An ordered monolayer of the alkene C4H8 (Si-H* + R-CH=CH2 → Si-CH2CH2R*, R = ethyl) on Si(111):H (1 H per topmost Si) (molecular coverage 5.21 nm⁻², 2 per periodic cell) was studied in rev-vdW-DF2 (remark: not checked against measurements), where its average reaction energy per adsorbate (uncoated surface and gas as reference, negative = favourable) equals -1.29 eV and its area-normalized reaction energy with respect to the uncoated substrate and the vapor (negative values favorable) equals -6.7 eV/nm².
Within r2SCAN+rVV10, Dy-substituted AlN in the zinc blende structure, with a Dy cation site fraction of 33.3% (stress-free, Al$_{32}$Dy$_{16}$N$_{48}$ SQS supercell, one configuration) (remark: not checked against measurements) is found to have a lattice parameter a of 4.651 Å.
Within B2GP-PLYP-D3(BJ)//ωB97X-D3(BJ), the gas-phase ion-pair formation e⁻ + CF3CHFCHF2 → CHF2CHF⁻ (as loosely held pieces) + CF3⁺ + e⁻ (parent molecule: 1,1,1,2,3,3-hexafluoropropane) (remark: not checked against measurements) is found to have a 0 K thermochemical threshold energy of 11.09 eV.
Within transition-state theory with Eckart tunneling on r2SCAN-D4//ωB97X-D3(BJ), the gas-phase reaction CH3CH2OH + Si(NH2)4 → NH3 + Si(NH2)3(OCH2CH3) (second reactant: a molecular model of an amino group; surface modeled: silicon nitride) (remark: not checked against measurements) is found to have a log10 of the high-pressure-limit rate constant (cm³ molecule⁻¹ s⁻¹) at 100 °C of -22.2, a log10 of the high-pressure-limit rate constant (cm³ molecule⁻¹ s⁻¹) at 200 °C of -20.6, a log10 of the high-pressure-limit rate constant (cm³ molecule⁻¹ s⁻¹) at 300 °C of -19.6 and a log10 of the high-pressure-limit rate constant (cm³ molecule⁻¹ s⁻¹) at 400 °C of -18.9.
Within rev-vdW-DF2, CH$_{3}$CHCH$_{2}$ adsorbed on the Al/Sc-terminated Al$_{3}$Sc(111) surface (remark: this method missed its lab check on binding energies) is found to have a harmonic free energy of adsorption at 10 Pa and 200 °C of 0.44 eV, a harmonic free energy of adsorption at 10 Pa and 300 °C of 0.71 eV and a harmonic free energy of adsorption at 10 Pa and 400 °C of 0.98 eV.
the gas-phase oxidative addition Ir(EtCp) + HI → IrH(EtCp)I was studied in ωB97X-D3(BJ), where its net charge on the Ir atom in reactant 1 by Hirshfeld partitioning equals 0.04 e, its I–H bond length (reacting bond, second reactant) equals 1.61 Å, its Mayer bond order of the second reactant's reacting iodine–hydrogen bond equals 0.99 and its Hirshfeld charge on I in the second reactant equals -0.06 e.
The reaction Ti-O + NH3 → Ti-NH2 + H-O of one molecule with one Ti-O bond in amorphous TiO2 (at one 2.02 Å bond picked as typical, with the attacked Ti bonded to 6 O, and the leaving O to 3 Ti at angles of 109° and 129° to the bond) was studied in r2SCAN+rVV10 (remark: barely checked against measurements; a learned potential made the glass; other bonds change too; probably about 0.2 eV too low, to judge by coupled cluster on molecules; the search is unsure in glasses with a metal; the attacked bond doesn't fully break), where its energy of the transition state with respect to the separated reactants (free molecule and glass) equals 2.40 eV and its activation barrier ΔE‡ referenced to the molecule's most stable precursor state at the bond equals 0.94 eV.
initially bare InP(110), after adsorbing 2.7 F per nm² (1.47 nm² cell) was studied in r2SCAN+rVV10 (remark: a rebuilt layer, which a real surface needn't reach; from a provisional projection), where its mean In–P back-bond ICOHP on the unmodified surface (bonds that stay intact, surface In later lifted and bonded to 1 added F) equals -4.55 eV and its ICOHP on the modified surface averaged over the intact backbonds to P neighbors of a raised surface In bearing 1 added F equals -1.70 eV.
Within RPBE//rev-vdW-DF2, N$_{2}$H$_{4}$* + O* → NH$_{2}$NH* + OH* on Mo(110) predosed to 6.2 O per nm² (in-plane cell area 1.12 nm²) is found to have an activation barrier with respect to the separately adsorbed reactants of 0.83 eV, a reverse barrier referenced to the products adsorbed separately of 1.31 eV and a coverage-induced shift of the transition-state energy from its clean-surface value, both relative to the gas phase of 0.75 eV.
Within r2SCAN on HSE06 geometries, the B$_{\mathrm{C}}$-V$_{\mathrm{C}}$ complex in cubic diamond (carbon) (charge -1, spin 1, about C3v symmetry, nucleus: C with 4 C at 1.51 to 1.56 Å, 1.51 Å from the atom with the most spin, mean of 3 alike) is found to have an integrated spin magnetization in the atom's Voronoi volume of -0.008 electrons.
Within r2SCAN with semicore states, an O atom (bonded to 4 In at 2.21 to 2.28 Å) in amorphous InGaZnO4 (cooled at 3 K/ps) (defect-free, quenched sample 7) (remark: such values missed their lab check; a learned potential made the glass) is found to have an electric quadrupole coupling constant C_Q of the O-17 nucleus of 2.56 MHz.
V_O with added N near the a-SiO$_{2}$/a-InGaZnO$_{4}$ interface (model 2) (a-SiO$_{2}$ side of interface 2, d = 0.5 Å) was studied in r²SCAN (remark: one site in one model; a metastable level in HSE06; the same calculation in HSE06 missed its lab check), where its ε(+2/+1) − E$_{VBM}$, a-InGaZnO$_{4}$ equals 1.01 eV and its ε(+1/0) − E$_{VBM}$, a-InGaZnO$_{4}$ equals 0.55 eV.
Within r2SCAN+rVV10, H2O2 adsorbed on TiN(111), with a full layer of NH in the places of the next N (coverage 1.08 per nm², reacted: split into O (on Ti) and OH2 (unbound), 1 O-O and 1 O-H bonds opened and 1 O-H bond formed) (remark: not checked against measurements; an idealized termination; other products may be lower) is found to have an adsorption energy with surface reaction, referenced to the gas-phase molecule (exothermic negative) of -4.15 eV.
solid In(C9H11F6N2O)(Me)2 (C9H11F6N2O has SMILES CN(C)CCN=C(C=C([O-])C(F)(F)F)C(F)(F)F) (molecular crystal, SG P21/c, 4 f.u./primitive cell, disordered structure treated as ordered) was studied in rev-vdW-DF2 (remark: this method missed its lab check on differences between like compounds; this functional's sublimation energies depend on the pseudopotentials), where its ΔE$_{sub}$ (static, no vibrations) equals 110.2 kJ mol⁻¹, its Δ$_{sub}$H at 298 K equals 104.4 kJ mol⁻¹, its intermolecular cohesive energy (molecules fixed in their crystal conformation) equals 117.6 kJ mol⁻¹ and its energy of the gas-phase optimised molecule relative to the isolated molecule in its crystal conformation equals -7.4 kJ mol⁻¹.
Within r2SCAN+rVV10, HfI$_{4}$ adsorbed on an amorphous Si$_{2}$N$_{2}$O surface terminated with 1.7 NH$_{2}$, 3.4 OH and 3.4 NH groups per nm² (coverage 0.85 × 10¹⁴ cm⁻², molecular state) (remark: not checked against measurements; one small patch, and a learned potential made the glass; the surface is metastable, as it has a lower form; a bond of the surface opens) is found to have an energy of adsorption, negative when adsorption is favorable of -1.63 eV.
the surface reaction Al(C$_{2}$H$_{5}$)$_{3}$Cl* + TiCl$_{3}$* → Al(C$_{2}$H$_{5}$)$_{2}$Cl* + Ti(C$_{2}$H$_{5}$)Cl$_{3}$* on the Al-terminated γ-TiAl(110) surface was studied in rev-vdW-DF2 (remark: this method puts whole depositions too far uphill), where its reaction energy for separately adsorbed reactants and products equals -0.86 eV.
Within GGA-PBEsol, wurtzite AlN alloyed with Gd at 16.7% of the cation sites ((0001) epitaxial film, +1% biaxial strain, alloy modeled by one Al$_{40}$Gd$_{8}$N$_{48}$ SQS, polarization reversal of 48 formula units along the lowest path found without constraints) (remark: not checked against measurements) is found to have a transition-state energy for polarization switching, relative to the initial polar state of 60.9 meV per formula unit.
Ni in place of one Al atom in the top plane of the Al(111) surface was studied in rev-vdW-DF2, where its Δz of Ni from the topmost clean-surface atoms (positive outward) equals -0.44 Å, its Ni off-centering distance equals 0.44 Å, its shortest d(Ni–Al) equals 2.48 Å, its Bader charge on Ni equals -1.39 e and its largest atomic displacement in the host lattice equals 0.12 Å.
Within r²SCAN, the C$_{\mathrm{O}}$-Lu$_{\mathrm{Hf}}$ complex in monoclinic hafnium oxide [P2$_{1}$/c, no. 14] (charge 0, at a 3-fold site of O, C1 symmetry, local vibrational mode: the only one) (remark: its lab check passed, but had no case like this) is found to have a Δω$_{harm}$ (¹²C→¹³C at defect C) of -24.6 1/cm and a harmonic wavenumber shift Δν for ¹⁸O-for-¹⁶O substitution at one oxygen atom 1.48 Å from the defect's carbon of -9.0 1/cm.
BuSH adsorbed on amorphous SiO2 with 2.1 OSiMe3 and 2.1 OH per nm² (coverage 0.69 × 10¹⁴ cm⁻², molecular state) was studied in r2SCAN+rVV10 (remark: one small patch, and a learned potential made the glass; the surface is metastable, as it has a lower form), where its slab deformation energy equals 0.09 eV, its adsorbate contribution to the deformation energy equals 0.02 eV, its adsorbate-surface interaction energy E$_{int}$ at the adsorbed geometry equals -0.77 eV and its non-local van der Waals contribution to the adsorption energy equals -0.44 eV.
a threefold-coordinated Si atom bonded to two Ge and one Si close to the interface between a HfO$_{2}$/SiO$_{2}$ bilayer and Si$_{0.75}$Ge$_{0.25}$(001) epitaxially strained to Si (0.6 Å into the Si0.75Ge0.25 from interface 4, the lower (001) face of Si0.75Ge0.25 against SiO2, total charge 0, reaction: Si-H → bare Si + H on a nearby anion) was studied in HISS (remark: one path at one site in one model; the products have a lower arrangement; the same calculation in HSE06 missed its lab check), where its energy of the transition state relative to the final state equals 0.41 eV and its energy difference between final and initial states, E$_{f}$ − E$_{i}$ equals 2.08 eV.
Y$_{3}$Ni$_{4}$B$_{4}$C$_{3}$ [I4/mmm, no. 139] (r2SCAN-relaxed structure) was studied in LAK, where its (ρ₀λ)_a, constant mean free path equals 18.7 ×10⁻¹⁶ Ω m², its resistivity–mean free path product for transport along c, constant-λ approximation equals 30.6 ×10⁻¹⁶ Ω m² and its ratio λ/⟨σ⟩ of mean free path to direction-averaged conductivity (constant λ) equals 21.5 ×10⁻¹⁶ Ω m².
F atom transfer from adsorbed SiF2I2 to the Si-terminated (112) surface of tetragonal WSi2, leaving SiFI2* was studied in harmonic transition-state theory on RPBE//rev-vdW-DF2 (remark: a lower path, on which other bonds change too, may exist), where its log₁₀ of the surface reaction probability per collision from the gas phase at 300 °C equals -16.2.
dicobalt hexacarbonyl tert-butylacetylene adsorbed on bare α-Al2O3(0001) (coverage 0.73 × 10¹⁴ cm⁻², molecular state) was studied in HSE06-D3//r2SCAN+rVV10 (remark: not checked against measurements; a bond of the surface opens), where its energy of adsorption, negative when adsorption is favorable equals -2.33 eV.
Within r2SCAN+rVV10, one Ne atom in amorphous silicon oxycarbide with 9% C and no H (modelled as Si42C10O64) (at one cell's lowest site, centred 3 Å from the nearest atom of the undisturbed glass, closest contact Ne to O 3.01 Å) (remark: not checked against measurements; the glass is a bond-switching model) is found to have an E$_{sol}$ (vs. free gas, < 0 if bound) of -0.16 eV and a change in zero-point energy on dissolution of 0.01 eV.
Within r2SCAN+rVV10, 2-atom aluminum cluster on the (110) surface of tungsten (minimum-energy configuration found, non-reacted with the surface) (remark: this method missed its lab check) is found to have a cluster binding energy per atom vs. separated adatoms on the surface (positive = bound) of 0.18 eV, an E_(N−1) + E$_{1}$ − E$_{N}$ (adsorbed clusters and isolated adatom) of 0.36 eV, a formation energy per atom relative to the bulk metal of -0.73 eV and a binding energy per atom relative to free atoms (positive = bound) of 4.46 eV.
Within r²SCAN, an O vacancy (charge +1; the missing O was bonded to 3 Ga; nearest metals Ga at 1.7 Å, Ga at 2.7 Å, Ga at 2.7 Å, Ga at 3.2 Å and Ga at 3.3 Å) in In-Ga-O in the amorphous phase (In:Ga at. ratio 1:5) (remark: not checked against measurements; a learned potential made the glass; this form is never the stable one in HSE06) is found to have a standard deviation of the complete electron paramagnetic resonance line shape from hyperfine coupling to indium, gallium and hydrogen nuclei of 161.5 mT, a standard deviation of the full EPR spectrum due to In, Ga and H hyperfine splittings excluding the largest-contributing nucleus of 26.5 mT and a participation ratio P of the spin distribution (~180-atom cell, whole cell = 1) of 0.020.
The reaction [C5H7O2]* + Ru(chd)(CO)3 → [C5H7O2]Ru(chd)(CO)2* + CO (Ru(chd)(CO)3 = tricarbonyl(1,3-cyclohexadiene)ruthenium) at a full inhibitor layer of acetylacetone (enol) (bound by Hacac + NH2* → C5H7O2* + NH3; 3.4 per nm²) on amorphous Si$_{3}$N$_{4}$ with 4.3×10¹⁴ cm⁻² NH$_{2}$ and 4.3×10¹⁴ cm⁻² NH (1.16 nm² periodic slab, gas held at 10 Pa) was studied in transition-state theory on optB88-vdW//r2SCAN+rVV10 (remark: not checked against measurements; its edge-sharing tetrahedra may be unusually reactive; no saddle was found; one patch of a glass that a learned potential made; the products lie above the transition state; the slab has a lower form; with estimated vibrations), where its log10 of the reactive sticking probability at 250 °C equals -10.0.
Within B2GP-PLYP-D3(BJ)//ωB97X-D3(BJ), the dipolar dissociation (DD) channel e⁻ + TiFCl → Cl⁻ + [TiF]⁺ + e⁻ (gas phase) (remark: not checked against measurements) is found to have a 0 K thermochemical threshold energy of 8.38 eV.
Within r²SCAN, the strontium ruthenium arsenide SrRu$_{2}$As$_{2}$ [I4/mmm, no. 139] is found to have a lattice parameter a of 4.167 Å and a c of 11.436 Å. When SrRu2As2 (I4/mmm) is measured, a = 4.171, c = 11.184 Å (ThCr2Si2-type tetragonal, powder XRD).
the gas-phase reaction WOF4(NMe3) → WOF4 + NMe3 was studied in r2SCAN-D4//PBE0-D3(BJ) (remark: this method missed its lab check), where its DH_298 (bond dissociation enthalpy) equals 105.6 kJ mol⁻¹.
Within rev-vdW-DF2, the reaction 13 Al(CH3CH(CH2)CH3)3(g) + 9/2 [Cu(Me-amd)]2(g) → Cu9Al4(s) + 9 Al(CH3CH(CH2)CH3)2(Me-amd)(g) + 21 CH3C(CH2)CH3(g) + 21/2 H2(g) (Me-amd: N,N'-dimethylacetamidinate) (remark: this method missed its lab check, putting depositions too far uphill) is found to have a ΔE$_{el}$ for the reaction of -6.20 eV, a reaction free energy at 200 °C with each gas at 1 bar of -25.49 eV, a reaction free energy at 300 °C with each gas at 1 bar of -28.90 eV and a reaction free energy at 400 °C with each gas at 1 bar of -32.34 eV.